First-principles data

Q: What does PET-OMAD-S (machine-learned potential) give for Cr3Si-type OsNb$_{3}$?
A: The atomic volume is 16.8 A^3/atom.
Experimentally, it has a volume of 16.79 Å³/atom (diffraction).